[DFT-r2SCAN] ZrMnFe4 (F-43m, no. 216): average volume per atom = 13.8 Å³/atom
[DFT-r2SCAN] Si2ON2 (Cmc21): average volume per atom = 11.9 Å³/atom [measured: volume 11.70 Å³/atom (diffraction)]
[r2SCANh] InAl2As3 (P-4m2, no. 115): average volume per atom = 24.5 Å³/atom
[DFT-r2SCAN] YSc6Se8 (P6_3mc, no. 186): average volume per atom = 22.2 Å³/atom
[DFT-r2SCAN] Sc3Zr3TaN8 (P2/m, no. 10): average volume per atom = 12.2 Å³/atom
[DFT-r2SCAN] HoSc2Fe9 (R-3m): average volume per atom = 14.6 Å³/atom
[DFT-r2SCAN] Sr8Zr2Ta19Fe19Co2Sb21S8 (P3m1, no. 156): average volume per atom = 19.4 Å³/atom
[r2SCAN+U] CaMo2O4 (Fd-3m): average volume per atom = 13.7 Å³/atom
[r2SCAN+rVV10] ZnGa3HfN5 (R3m): average volume per atom = 11.6 Å³/atom
[r2SCAN+rVV10] Ag3AuGa4Te8 (P-4, no. 81): average volume per atom = 30.0 Å³/atom
[DFT-PBEsol] HfZn2Al (P4/mmm, no. 123): average volume per atom = 15.9 Å³/atom
[HSEsol] Ag4SeO4 (I-4, no. 82): average volume per atom = 15.8 Å³/atom
[DFT-r2SCAN] K2Rh2Zn4As5 (I4/mmm, no. 139): average volume per atom = 21.5 Å³/atom
[DFT-r2SCAN] AgMg2ScS4 (P2/m, no. 10): average volume per atom = 18.4 Å³/atom
[DFT-r2SCAN] MgSiO3 (Pbcn): average volume per atom = 10.7 Å³/atom [measured: volume 11.19 Å³/atom (diffraction)]
[r2SCAN+rVV10] CuCd2GaTe4 (I-4): average volume per atom = 30.5 Å³/atom
[DFT-r2SCAN] MnCr2O6 (P42/mnm): average volume per atom = 9.3 Å³/atom
[DFT-r2SCAN] NiTi2O5 (C2/c, no. 15): average volume per atom = 10.3 Å³/atom
[r2SCAN+rVV10] Rb7NbBi2Sb2 (Pmn21): average volume per atom = 42.5 Å³/atom
[r2SCAN+rVV10] Ca2SnO4 (Pbam, no. 55): average volume per atom = 12.9 Å³/atom [measured: volume 13.02 Å³/atom (diffraction)]
[DFT-r2SCAN] Y3ScO6 (Ia-3, no. 206): average volume per atom = 14.2 Å³/atom
[DFT-r2SCAN] Fe3Co2Al (P-3m1): average volume per atom = 11.6 Å³/atom
[DFT-PBEsol] CaIrSi2P (I4mm): average volume per atom = 16.8 Å³/atom
[r2SCAN+rVV10] gamma'-MoC (P63/mmc): average volume per atom = 10.4 Å³/atom
[DFT-r2SCAN] Ba6Gd2Te3O18 (R-3m): average volume per atom = 15.2 Å³/atom
[DFT-r2SCAN] Zn2GeS4 (I-42m, no. 121): average volume per atom = 21.2 Å³/atom
[DFT-PBEsol] YbTc2 (P6_3/mmc, no. 194): average volume per atom = 17.3 Å³/atom
[DFT (LDA)] LiMg2SbP (Cmcm): average volume per atom = 21.6 Å³/atom
[DFT-r2SCAN] CdZn4O5 (I-4): average volume per atom = 12.6 Å³/atom
[r2SCAN+U] La2MnO4 (P42/ncm): average volume per atom = 14.7 Å³/atom
[DFT-r2SCAN] Cu2ZnO2 (I4/mmm): average volume per atom = 17.8 Å³/atom
[r2SCAN+rVV10] pirquitasite (Ag2ZnSnS4) (I-4, no. 82): average volume per atom = 22.6 Å³/atom